First-principles data

Task: estimate the GFN1-xTB (tight binding) result for PbSi4C3Ge2 [R3m].
Answer: volume 16.1 Å³/atom

Task: estimate the PBE result for hcp Mg ((0001) biaxial strain, ε = +1%).
Answer: density of states within about 0.2 eV of the Fermi level 0.411 states/eV per atom, mean Fermi velocity 10.24 10⁵ m/s, energy relative to the unstrained cell 0.868 meV/atom and mean in-plane stress, positive in tension 0.698 GPa

Q: What does HSE06 give for BaPbO3 [Pm-3m] (in the BaMoO3 lattice)?
A: The calculated band gap is 0.76 eV.

Q: What does HSE03 give for Cu4ClI3 [Cm]?
A: The calculated smallest direct gap is 2.095 eV.

Task: estimate the PBEsol result for Sb2B3N5 [R3m].
Answer: lattice constant a 2.838 Å, lattice constant c 40.62 Å, density 6.084 g/cm³ and mean distance to the nearest neighbour 1.723 Å

Q: What does SCAN give for Ti2GeO6 [C2]?
A: The calculated smallest direct gap is 4.398 eV.

Task: estimate the PET-MAD-S 1.6 (machine-learned potential) result for a sheet of TaS2 (+3% biaxial strain in its plane).
Answer: lowest optical phonon at the zone centre (negative if imaginary) 207.4 cm⁻¹

Task: estimate the r2SCAN result for SrAl2TiO6 [P4/mmm].
Answer: formation energy -2.94 eV/atom

Q: What does PBE give for WMo2Si6 [C222] (-1.5% biaxial strain in the (001) plane)?
A: The longest distance from Mo to its first shell of neighbours is 2.650 Å and the strain normal to the (001) plane is 0.965 %.

Q: What does HSE06@PBE give for GaAl2P3 [P3m1]?
A: The calculated smallest direct gap is 2.978 eV.

Q: What does LDA give for BiNbP2I2 [P2/m] (remark: doubtful: it includes the strain energy of another functional's geometry)?
A: The formation energy is -0.14 eV/atom.

Q: What does mBJ give for B2NP [P-6m2]?
A: The hole mass (harmonic mean over directions) is 0.149 m_e.

Task: estimate the PET-MAD-S 1.6 (machine-learned potential) result for an isolated sheet of W2MoS3Se3 (+2% in-plane biaxial strain).
Answer: energy relative to the unstrained cell 12.08 meV/atom and mean in-plane stress, positive in tension 3.045 N/m

Task: estimate the rev-vdW-DF2 result for PbSiSb2 [R3m].
Answer: volume 35.1 Å³/atom

Task: estimate the PBE+D3(BJ) result for CsCl-type CsBr [Pm-3m].
Answer: static dielectric constant 7.8
Experiment gives CsBr (Pm-3m) a static permittivity of 6.5 (B2, at 0.97 MHz).

Task: estimate the HSEsol result for Pb2TiSnO6 [Fm-3m] (remark: doubtful: the step to a band edge, which was taken from another method's bands, may not hold here).
Answer: calculated band gap 4.12 eV

Task: estimate the PET-OMat-S+D3(BJ) (machine-learned potential) result for BiSeS [C2/m].
Answer: volume 24.7 Å³/atom

Task: estimate the PBEsol result for Ta3Nb3C2As4 [P-3m1].
Answer: volume 15.1 Å³/atom

Q: What does PBE give for AgSbNCl [R3m]?
A: The hole mass (harmonic mean over directions) is 0.622 m_e.

Q: What does PBEsol give for Ni2AgCuAl2 [Amm2]?
A: The density of states within about 0.2 eV of the Fermi level is 0.373 states/eV per atom.

Q: What does PET-OMat-S (machine-learned potential) give for Ni3Cu3Sn2 [Pm]?
A: The formation energy is -0.10 eV/atom.

Q: What does PBE+rVV10L give for VSnSe4 [P2/m]?
A: The magnetic moment is 0.00 μB/atom.

Task: estimate the MS2 result for Sb2RuAlO6 [C2/m] (external pressure of 12 GPa) (remark: doubtful).
Answer: largest spin moment on one atom 0.681 μB

Q: What does PET-MAD-S 1.6 (machine-learned potential) give for Zr2Mo2C3Si [P63mc] (remark: without LO-TO splitting)?
A: The highest zone-center phonon is 594 cm-1.

Task: estimate the SevenNet-0 (machine-learned potential) result for BaTi2O5 [C2/m] ((001) biaxial strain, ε = -1.5%).
Answer: volume 13.0 Å³/atom
Measurements on unstrained BaTi2O5 (C2/m) find a volume of 12.68 Å³/atom (diffraction).

Q: What does PBEsol give for Fe6CoNi [Amm2] (+1% biaxial strain in the (001) plane)?
A: The lattice constant a is 2.838 Å, the lattice constant b is 7.994 Å, the lattice constant c is 7.856 Å, the density is 8.436 g/cm³, the mean distance to the nearest neighbour is 2.406 Å and the shortest distance from Ni to its first shell of neighbours is 2.412 Å.

Q: What does mBJ give for La2ScFeO6 [R-3] (at 5 GPa)?
A: The largest spin moment on one atom is 0.898 μB.

Q: What does LDA give for Sr2BiTaO6 [I4/m]?
A: The density is 7.735 g/cm³, the mean distance to the nearest neighbour is 2.119 Å, the lattice constant a is 5.784 Å, the lattice constant c is 8.487 Å and the mean distance from the Sr site to its 8 nearest neighbours is 2.725 Å.

Q: What does MEAM (force field) give for MnFe2CoNi8 [P4/mmm]?
A: The lowest optical phonon at the zone centre (negative if imaginary) is 101.9 cm⁻¹.

Q: What does PBEsol give for an isolated sheet of HfZrS4 (uniaxial strain of +2.4% parallel to the shortest primitive vector)?
A: The lattice constant a is 3.700 Å, the lattice constant b is 6.225 Å, the mean distance to the nearest neighbour is 2.532 Å, the height between the outermost atoms is 2.866 Å, the shortest distance from Hf to its first shell of neighbours is 2.519 Å and the longest distance from Hf to its first shell of neighbours is 2.544 Å.

Q: What does PET-OMat-S (machine-learned potential) give for BaCoSO [Cmcm] ((100) biaxial strain, ε = -2%)?
A: The volume is 19.7 Å³/atom.

Q: What does PBEsol give for KLaSn2O6 [P4/mmm] ((001) biaxial strain, ε_∥ = +2.4%, ε_⊥ = 0)?
A: The energy relative to the unstrained cell is 16.37 meV/atom and the mean in-plane stress, positive in tension is 7.692 GPa.